First-principles data

DFT (r2SCAN) predicts that CoNbAs [Pnma] has an average volume per atom of 13.9 Å^3/atom.
DFT (r2SCAN) predicts that chalcopyrite CdGeP2 [I-42d] has an average volume per atom of 22.4 Å^3/atom. In the lab, it shows a volume of 22.15 Å³/atom (diffraction).
DFT (r2SCAN) predicts that Ga₅Co₂Nd [Immm] has an average volume per atom of 16.5 Å^3/atom.
r2SCAN+rVV10 gives LiIO₄·3H₂O [P6₃mc] an average volume per atom of 9.6 Å^3/atom.
r2SCAN+rVV10 predicts that LiAlSe2 [Pna21] has an average volume per atom of 23.0 Å^3/atom.
DFT (r2SCAN) gives SnGe₂O₆ [C2/c] an average volume per atom of 13.3 Å^3/atom.
r2SCAN+U gives perovskite PuCrO₃ an average volume per atom of 11.5 Å^3/atom.
HSE06+D3 gives HgCd4Te5 [R3m] an average volume per atom of 33.5 Å^3/atom.
DFT (PBEsol) predicts that FeSm₂Ge₄ [Amm2] has an average volume per atom of 19.4 Å^3/atom.
DFT (r2SCAN) gives BiMgO3 [R3] an average volume per atom of 12.6 Å^3/atom.
r2SCAN+rVV10 predicts that Al₁₁O₁₅N [Cm] has an average volume per atom of 9.1 Å^3/atom.
r2SCAN+rVV10 gives CdMgS₂ [P-4m2] an average volume per atom of 23.7 Å^3/atom.
r2SCAN+rVV10 predicts that InMg₂CuSe₄ [I-42m] has an average volume per atom of 25.1 Å^3/atom.
DFT (r2SCAN) gives Al₄Fe₃Mn₂ [P-3m1] an average volume per atom of 13.1 Å^3/atom.
DFT (PBEsol) predicts that GaZnGdGe₂ [P3m1] has an average volume per atom of 20.2 Å^3/atom.
DFT (r2SCAN) predicts that cubic Mn₇SrO₁₂ has an average volume per atom of 10.1 Å^3/atom.